Calculated properties

* Li3B2Cl9 (#2): r2SCAN+rVV10 magnetic moment per atom 0.0 Bohr magnetons per atom
* RbPt2Se3 (#166): DFT-PBE magnetic moment per atom 0.0 Bohr magnetons per atom
* BeHF (#145): r2SCAN+rVV10 magnetic moment per atom 0.0 Bohr magnetons per atom
* TiHgB (#164): DFT (r2SCAN) magnetic moment per atom 0.0 Bohr magnetons per atom
* KCa7 (#229): DFT (r2SCAN) magnetic moment per atom 0.0 Bohr magnetons per atom
* CrV2O4 (#141): DFT (r2SCAN) magnetic moment per atom 1.1 Bohr magnetons per atom
* FeCr5S8 (P2/m): DFT (r2SCAN) magnetic moment per atom 0.9 Bohr magnetons per atom
* LaCoN3 (#12): DFT (r2SCAN) magnetic moment per atom 0.0 Bohr magnetons per atom
* (C2N2)(Cl2) (#166): r2SCAN+D4 magnetic moment per atom 0.0 Bohr magnetons per atom
* NaCuTe (#129): DFT (r2SCAN) magnetic moment per atom 0.0 Bohr magnetons per atom
* Na2PbO3 (#15): DFT (r2SCAN) magnetic moment per atom 0.0 Bohr magnetons per atom
* Y3Co8Sn4 (#186): DFT (r2SCAN) (remark: the magnetic order is undecided) magnetic moment per atom 0.0 Bohr magnetons per atom; vs experimental value: saturation moment per atom 0.1693 μB (polycrystal, 2 K, isothermal magnetisation)
* Cs2NaGaAs2 (#72): HSEsol magnetic moment per atom 0.0 Bohr magnetons per atom
* CsAgF3 (Pm-3m): r2SCAN+rVV10 magnetic moment per atom 0.0 Bohr magnetons per atom
* C2ONSF (#62): r2SCAN+D4 magnetic moment per atom 0.0 Bohr magnetons per atom
* Fe2SbO6 (P42/mnm): r2SCAN+U magnetic moment per atom 0.0 Bohr magnetons per atom
* ErSbTe (#129): DFT-PBE (remark: 4f moments left out) magnetic moment per atom 0.0 Bohr magnetons per atom
* Sr4Pt3Ge5 (R3): DFT (r2SCAN) magnetic moment per atom 0.0 Bohr magnetons per atom
* KHgIn (#62): DFT (r2SCAN) magnetic moment per atom 0.0 Bohr magnetons per atom
* TcAl2 (Cmcm): DFT (r2SCAN) magnetic moment per atom 0.0 Bohr magnetons per atom
* NH4FeF3 (#115): r2SCAN+rVV10 magnetic moment per atom 0.0 Bohr magnetons per atom
* CdSc(CO3)2 (R-3): DFT (r2SCAN) magnetic moment per atom 0.0 Bohr magnetons per atom
* Lu3TaO7 (#2): r2SCANh magnetic moment per atom 0.0 Bohr magnetons per atom
* Mn3SbTe2 (Cmcm): DFT (r2SCAN) magnetic moment per atom 0.0 Bohr magnetons per atom
* Si(OH)4 (#88): r2SCAN+rVV10 magnetic moment per atom 0.0 Bohr magnetons per atom
* Ba2CrSbO6 (#225): r2SCAN+rVV10 magnetic moment per atom 0.0 Bohr magnetons per atom
* K7Gd4Cu4Mo8O40 (P1): DFT (r2SCAN) (remark: the magnetic order is undecided) magnetic moment per atom 0.5 Bohr magnetons per atom
* Sr2FeWO6 (P21/c): DFT-PBE magnetic moment per atom 0.4 Bohr magnetons per atom
* HgAuF4 (#2): DFT (r2SCAN) magnetic moment per atom 0.0 Bohr magnetons per atom
* Li2SiH4Cl2 (P3): r2SCAN+rVV10 magnetic moment per atom 0.0 Bohr magnetons per atom
* Tl2PbTe2 (#160): r2SCAN+rVV10 magnetic moment per atom 0.0 Bohr magnetons per atom
* Co2V2O7 (#15): r2SCAN+U magnetic moment per atom 0.0 Bohr magnetons per atom